DFT results

Be4 O7 Te1 (space group F4̄3m); DFT-HSE06; mean atomic volume: 9 Å^3/atom [lab value: volume 9.06 Å³/atom (diffraction)]
B1 S4 Sc5 (space group I4/m); DFT-r2SCAN; mean atomic volume: 17 Å^3/atom
hexagonal YGaO₃ (space group P6₃cm); DFT-r2SCAN; mean atomic volume: 12 Å^3/atom
Ba1 In2 (space group Imma); DFT-r2SCAN; mean atomic volume: 33 Å^3/atom
Br1 Cl1 Sn1 (space group Pnma); DFT-r2SCAN; mean atomic volume: 30 Å^3/atom
RbGeIO6 (space group P312); DFT-HSE06; mean atomic volume: 16 Å^3/atom
hafnon (HfSiO₄); DFT-HSE06; mean atomic volume: 11 Å^3/atom [lab value: volume 10.73 Å³/atom (diffraction)]
Cd3 O2 S1 (space group Cc); DFT-HSE06; mean atomic volume: 19 Å^3/atom
Ba4 In1 O8 Sb1 (space group Cmmm); DFT-r2SCAN; mean atomic volume: 17 Å^3/atom
La16SnSi11 (space group P-4); DFT-r2SCAN; mean atomic volume: 30 Å^3/atom
B6 Ni21 V2 (space group Fm3̄m), non-spin-polarized; DFT-r2SCAN; mean atomic volume: 10 Å^3/atom
Ag2MgSiTe4 (space group I-42m); r2SCAN+rVV10; mean atomic volume: 31 Å^3/atom